DFT results

Task: estimate the MACE-MPA-0 (machine-learned potential) result for double perovskite strontium iron molybdenum oxide in I4/m, no. 87.
Answer: atomic volume 12.9 Å³ per atom
Measurements on Sr2FeMoO6 (I4/mmm) find a volume of 12.28 Å³/atom (diffraction).

Q: What does DFT-HSE06 give for AuCoF6 in P-1?
A: The calculated band gap is 3.11 eV.

Task: estimate the DFT-r2SCAN result for a vanadium atom occupying a tungsten lattice site (site 1 of 5) in MoTaW5 in Fmm2, no. 42 (5% V).
Answer: unit cell dimension a 3.170 angstrom, b-axis length 4.505 angstrom, unit-cell edge length c 31.39 angstrom, mean distance between the dopant and its 8 nearest neighbours 2.728 angstrom and ΔV/V (per-atom volumes) -0.607 %

Task: estimate the DFT-PBEsol result for CrCs2H6Mg in P-3m1, no. 164 (remark: doubtful: the gap is so narrow that the bands may be inverted).
Answer: conduction-band effective mass 4.08 m_0

Task: estimate the TM result for a silicon atom occupying a carbon lattice site (Si_C) in Sc2C (discandium carbide) in P-3m1, no. 164 (1 in 9) (remark: doubtful: it includes the strain energy of another functional's geometry).
Answer: energy of substitution 1.64 eV

Task: estimate the DFT-HSE06 result for the (010) BGa4NP4 surface in Cm, no. 8 (3.6 Å film).
Answer: CBM depth below vacuum 3.39 eV

Q: What does DFT-r2SCAN give for ScZrS in P4/nmm?
A: The density of states N(E) averaged over approximately E_F ± 0.2 eV is 0.647 states/eV per atom.

Q: What does MACE-MPA-0 (machine-learned potential) give for the (110) AlZn3 surface in P4/mmm, no. 123 (7.8 Å film)?
A: The surface energy per unit area is 0.72 J m⁻².

Q: What does r2SCAN+D4 give for Ba substituting for Rb (next to 2 Br and 4 Cl) in Rb4Cl3Br in I4/mmm (1 in 16)?
A: The energy of substitution is 0.78 eV.

Task: estimate the DFT-r2SCAN result for LaNi2Al3 in P6/mmm.
Answer: density of states N(E) averaged over approximately E_F ± 0.4 eV 0.623 states/eV per atom

Task: estimate the DFT-HSE06 result for an aluminum atom occupying a zinc lattice site (Al_Zn) (next to 3 S and 1 Te) in S2TeZn3 in R3m, no. 160 (1 in 12).
Answer: calculated E_gap (HOMO-LUMO) 0.000 eV

Task: estimate the DFT-HSE06 result for the (100) Ag2In surface in Pnma, no. 62 (11.9 Å film) (remark: doubtful).
Answer: density of states N(E) averaged over approximately E_F ± 0.2 eV 0.314 states/eV per atom

Task: estimate the PET-OMat-S+D3(BJ) (machine-learned potential) result for Bi2HfMgNi2 in I-42d, no. 122.
Answer: shear modulus (VRH average) 56.89 GPa, modulus of elasticity (Hill average) 142.7 GPa, C11 182.7 GPa, C12 57.08 GPa, C13 53.40 GPa and C33 177.2 GPa

Task: estimate the DFT-r2SCAN result for a neutral Fe-on-Co antisite in BaFeCoP2 in I-4m2 (25-atom cell, from the pure elements).
Answer: ΔE_f 0.35 eV

Q: What does DFT-HSE06 give for the (100) CuMg4Rh3 surface in I4/mmm, no. 139 (4.4 Å film) (remark: doubtful)?
A: The WF is 3.89 eV.

Task: estimate the DFT-PBEsol result for a 2D form of As2S2Se.
Answer: CBM depth below vacuum 3.66 eV

Task: estimate the EAM (force field) result for Cu2FePt in P4mm, no. 99.
Answer: C44 84.74 GPa, Voigt-Reuss-Hill Poisson ratio ν_VRH 0.354, v_L (polycrystal) 3.817 km/s, speed of sound (shear waves, polycrystal) 1.817 km/s and Debye temperature Θ_D from the average sound velocity 264.2 K

Task: estimate the DFT-PBEsol result for BiSbOS2 in Cm.
Answer: E_form -0.67 eV per atom

Task: estimate the DFT-r2SCAN result for O substituting for N (site 3 of 3) in AlB3N3As in Pm (1 in 12).
Answer: unit cell dimension a 4.992 angstrom, b-axis length 2.707 angstrom, unit-cell edge length c 6.103 angstrom, mean distance between the dopant and its 3 nearest neighbours 1.552 angstrom and ΔV/V (per-atom volumes) 0.125 %

Task: estimate the DFT-HSE06 result for the (010) Au2NiPdSn6 surface in P2_1/c, no. 14 (9.6 Å film).
Answer: calculated band gap 0.00 eV

Q: What does vdW-DF2 give for neutral selenium on the copper site (Se_Cu) (site 2 of 3) in Cu6MnSe8W in P-4m2, no. 115 (32-atom cell)?
A: The M_tot per cell is 6.999 Bohr magnetons and the maximum local spin moment is 3.307 Bohr magnetons.

Task: estimate the r2SCAN+rVV10 result for a copper atom occupying a silicon lattice site (Cu_Si) in epsilon-iron monosilicide in P2_13, no. 198 (1 in 16) (remark: doubtful: the cells may be in different spin or electronic states, so their differences needn't come from the stated change).
Answer: energy of substitution 1.45 eV

Q: What does HISS+SOC give for BGaNP in C2/m, no. 12?
A: The calculated lowest direct band-gap energy E_dir is 3.231 eV.

Q: What does DFT-PBEsol give for neutral interstitial oxygen (O_i) in AsGa7P3Sb3 in Cm, no. 8 (42-atom cell, from the pure elements)?
A: The ΔE_f is -2.06 eV.